Calculated properties

PET-MAD-S 1.6 (machine-learned potential) gives Ta2NbSi6 (C222) (+2.4% uniaxial strain along [010]) a cell volume per atom of 14.6 Å³/atom.
LDA predicts that RbGaCuAs2 (P-4m2, no. 115) has a ρ of 4.912 g cm⁻³, an average nearest-neighbour interatomic distance of 2.630 Å, an a of 3.856 Å, a unit-cell edge length c of 8.378 Å and an average distance from the As site to its 4 nearest neighbors of 2.469 Å.
GFN1-xTB (tight binding) gives GeSi5 (Cm) (+2.4% biaxial strain in the (001) plane) a total energy per atom referenced to zero strain of 12.16 meV atom⁻¹ and a mean in-plane stress σ_∥ (positive = tensile) of 3.237 GPa.
revPBE gives BaTi2HfO6 (P4/mmm) (remark: doubtful: it includes the strain energy of another functional's geometry) an enthalpy of formation of -2.52 eV/atom.
LDA gives Cs2Cd2Br3Cl3 (R-3m, no. 166) a theoretical E_g^dir of 0.903 eV.
PET-OMAD-S (machine-learned potential) gives Al3InP4 (P-43m, no. 215) (+1% axial strain along [001] at fixed cross-section) (remark: without LO-TO splitting) a highest Γ-point phonon frequency of 415 1/cm.
WC gives GeSi3O8 (C2/m, no. 12) (+1% (100) biaxial strain) a theoretical E_g^dir of 3.510 eV.
In experiments on Ga0.75Al0.25As (alloy, F-43m), the band gap is 1.81 eV (film, 300 K, direct, reflectivity). LDA predicts that Ga3AlAs4 (P3m1, no. 156) has a theoretical band gap of 0.64 eV.
BLYP gives Rb3As5O9 (P31m, no. 157) a hole eff. mass (directional harmonic avg.) of 1.984 m_e.
PET-MAD-S 1.6 (machine-learned potential) gives GeSi3 (P2/m, no. 10) (+0.8% (001) biaxial strain) a total energy per atom referenced to zero strain of 1.528 meV atom⁻¹ and a mean in-plane stress σ_∥ (positive = tensile) of 1.454 GPa.
In the lab, unstrained RuSi (P213) shows a band gap of 0.31 eV (activated resistivity). PBE0@PBE gives FeSi-type RuSi (+1.5% biaxial strain in (110), no Poisson relaxation) (remark: doubtful: the step to a band edge, which was taken from another method's bands, may not hold here) a theoretical band gap of 0.82 eV.
r2SCAN predicts that ScGa3O6 (Cm, no. 8) (+2% (001) biaxial strain) has a CBM effective mass of 0.31 m_e.